Calculated properties

We ran HSEsol on HfZrSn (P4/nmm) and found that its cell volume per atom is 22.1 Å3/atom.

We ran MACE-MPA-0 (machine-learned potential) on La2InGa3Al4 (Amm2) and found that its polycrystalline transverse sound velocity is 2.382 km/s and its Debye temperature from elastic constants is 285.3 K.

When Zn3V2O8 (P-1) (P = 5 GPa) is calculated with HSE06, the softest optical mode frequency at q = 0 (negative if unstable) is 50.88 cm^-1.

When HfGeS2 (R-3m) (using the HfSnS2 cell parameters) is calculated with r2SCAN+SOC, the density of states within about 0.2 eV of the Fermi energy is 0.454 states/eV per atom and the ⟨vF⟩ is 6.349 10⁵ m/s.

When Zn4InGaO7 (P63/mmc) (uniaxial strain ε = +2% along [1-100]) is calculated with r2SCAN+D3(BJ)-ATM, the computed minimum direct band gap is 1.497 eV.

We ran LDA on AuInSn2 (P4mm) (remark: doubtful) and found that its ⟨vF⟩ is 8.323 10⁵ m/s.

We ran HSE06 on CaZnAsF (P4/nmm) and found that its computed band-gap energy is 1.96 eV.

We ran r2SCAN on Fe7Ga (I4/mmm) (biaxially strained by +1.5% in the (110) plane) and found that its computed band-gap energy is 0.00 eV.

We ran PET-OMat-S (machine-learned potential) on Mg5HgO6 (P2/m) (remark: without LO-TO splitting) and found that its highest phonon wavenumber at q = 0 (without LO–TO splitting) is 593 cm^-1.

When CrB-type CaSi (uniaxial strain ε = -3% along [100]) is calculated with r2SCAN, the computed band-gap energy is 0.00 eV.

We ran HISS+SOC on ZnInAlTe4 (I-4) and found that its incompressibility is 32 GPa.

When Mg4VSbAs6 (Cm) is calculated with PET-OMAD-S (machine-learned potential), the cell volume per atom is 26.0 Å3/atom.

When Sc4SeS5 (Pm) is calculated with HSE06, the computed band-gap energy is 2.31 eV.

When SrMgAg5 (I-4m2) (uniaxial strain ε = -1.5% along [001]) is calculated with PBEsol, the density of states within about 0.2 eV of the Fermi energy is 0.389 states/eV per atom, the ΔE vs. the undeformed cell is 1.471 meV per atom and the axial stress under uniaxial loading (tensile positive) is -1.644 GPa.

We ran PBEsol on Ge4Sn2SiC (Pm) and found that its theoretical Vickers hardness (Hv, empirical model) is 4.334 GPa, its polycrystalline longitudinal elastic wave velocity vl is 4.440 km/s, its polycrystalline transverse sound velocity is 2.300 km/s and its Debye temperature from elastic constants is 274.7 K.

When LaRhAu2 (I4/mmm) is calculated with HSE06, the density of states within about 0.2 eV of the Fermi energy is 0.172 states/eV per atom and the ⟨vF⟩ is 7.241 10⁵ m/s.

When Cu2HgSnS4 (I-42m) (-2% uniaxial strain along [110]) is calculated with PET-OMat-S (machine-learned potential) (remark: without LO-TO splitting), the highest phonon wavenumber at q = 0 (without LO–TO splitting) is 323 cm^-1.

We ran HSE06 on TaNbWMo (I4/mmm) (biaxially strained by -0.5% in the (001) plane) and found that its computed band-gap energy is 0.00 eV.

When InTe (Fm-3m) ([001], [110] shear strain component = +1.5%) is calculated with PBEsol, the softest optical mode frequency at q = 0 (negative if unstable) is 86.43 cm^-1.

We ran LDA on marcasite FeS2 (Pnnm) (P = 4 GPa) and found that its cell volume per atom is 12.4 Å3/atom. Measurements on FeS2 (Pnnm) at ambient pressure find a volume of 13.61 Å³/atom (diffraction).

When K2Li2SeTe (P4mm) (-1.2% uniaxial strain along [110]) is calculated with HISS, the computed minimum direct band gap is 3.602 eV, the ΔE vs. the undeformed cell is 0.520 meV per atom and the axial stress under uniaxial loading (tensile positive) is -0.517 GPa.

When Na2MgZnAs2 (P-4m2) is calculated with MS2, the enthalpy of formation is -0.56 eV atom⁻¹.

When CuBiS2 (R-3m) is calculated with r2SCAN+D4, the cell volume per atom is 26.8 Å3/atom. Experimentally, CuBiS2 (Pnma) has a volume of 21.85 Å³/atom (diffraction).

When RePd2 (Cmcm) (using the ReNi2 cell parameters) is calculated with r2SCAN+SOC, the density of states within about 0.2 eV of the Fermi energy is 0.549 states/eV per atom.